BaW7O9 (space group P4/mmm) was studied in PET-OMAD-S (machine-learned potential), where its second-order elastic constant C44 equals 78.89 GPa, its Poisson's ratio (Voigt–Reuss–Hill average) equals 0.309, its aggregate compressional wave velocity V_P equals 5.519 km s⁻¹, its polycrystalline shear wave velocity equals 2.900 km s⁻¹ and its θ_D^el equals 422.8 K.

When PbZrS3 (Pnma) is measured, the volume is 23.63 Å³/atom (diffraction). Within LDA, PbZrS3 (space group Pm-3m) is found to have a cell volume per atom of 23.6 Å^3/atom.

Pb2ErSbO6 (space group Fm-3m) was studied in MACE-MPA-0 (machine-learned potential), where its wavenumber of the lowest-lying optical phonon at the Brillouin zone centre (negative if imaginary) equals -165.8 1/cm.

Within HSE06, Li3NbS3Se (space group R3m) is found to have a calculated band-gap energy of 3.66 eV.

Within HSE06, KB6 (space group Pm-3m, #221) is found to have a heat of formation of 0.01 eV per atom.

HfWN2 (space group P-6, #174) (-0.8% biaxial strain in the (10-10) plane) was studied in MACE-MPA-0 (machine-learned potential), where its strain-induced change in total energy equals -1.461 meV per atom and its half-trace of the in-plane stress tensor (compression negative) equals 0.451 GPa.

Within r2SCAN+D3(BJ), Pt3PdSe8 (space group R-3m) is found to have a length of lattice vector a of 7.378 Å, a c lattice constant of 17.08 Å, a calculated density of 8.189 g/cc and an average nearest-neighbor distance of 2.506 Å.

Within PBEsol, Ba2CoOsO6 (space group P4/mmm) (P4/mmm order with 33% unlike pairs) is found to have a density of states within about 0.4 eV of the Fermi energy of 0.605 states/eV per atom, a spin polarization ratio near the Fermi energy of -35.04 %, a largest on-site spin moment of 2.258 μB and an energy relative to the ordered Fm-3m structure of 35.03 meV per atom.

Mg6Cd2Zn4Te3S9 (space group Pm, #6) was studied in PBEsol, where its cell volume per atom equals 24.0 Å^3/atom.

Cd2Hg2Te3S (space group P1, #1) was studied in r2SCAN, where its cell volume per atom equals 32.8 Å^3/atom.

ZrSeTe (space group P-1, #2) was studied in rev-vdW-DF2, where its calculated density equals 5.943 g/cc, its average nearest-neighbor distance equals 2.758 Å, its length of lattice vector a equals 3.848 Å, its b equals 6.673 Å, its c lattice constant equals 7.461 Å and its mean distance d_avg of the 9 nearest atoms from the Zr site equals 3.126 Å.

Within LDA (VWN), YScInN3 (space group Imm2, #44) is found to have a calculated minimum direct band gap of 1.426 eV.

Sc2S2Te (space group Immm, #71) was studied in TM, where its cell volume per atom equals 24.6 Å^3/atom.

Within SevenNet-l3i5 (machine-learned potential), Ag7Al3 (space group C2/m, #12) (+2.25% shear strain between [001] and [010]) is found to have a strain-induced change in total energy of 0.469 meV per atom and a stress in shear of 0.387 GPa.

Within PET-OMat-S (machine-learned potential), Sc5PtAg4 (space group P4/mmm, #123) is found to have a second-order elastic constant C44 of 42.87 GPa, a Poisson's ratio (Voigt–Reuss–Hill average) of 0.358, an aggregate compressional wave velocity V_P of 4.107 km s⁻¹, a polycrystalline shear wave velocity of 1.930 km s⁻¹ and a θ_D^el of 238.9 K.

Y3MnAl3Ga2 (space group P-62m, #189) was studied in PBEsol, where its heat of formation equals -0.56 eV per atom.